Computed values

[PBE+D3(BJ)] bcc K, at a pressure of 1 GPa: volume = 57.9 Å³/atom [experimental value: K (Im-3m) at ambient pressure: volume 71.77 Å³/atom (66 K, diffraction)]
[r2SCAN] L12 PtCu3, under uniaxial strain of +1.2% in the [001] direction: volume = 12.5 Å³/atom
[PBEsol] NaTl-type LiZn: volume = 13.9 Å³/atom [experimental value: volume 15.14 Å³/atom (diffraction)]
[LDA] OsO2 in P42/mnm, at 10 GPa: volume = 9.8 Å³/atom [experimental value: OsO2 (P42/mnm) at ambient pressure: volume 10.75 Å³/atom (diffraction)]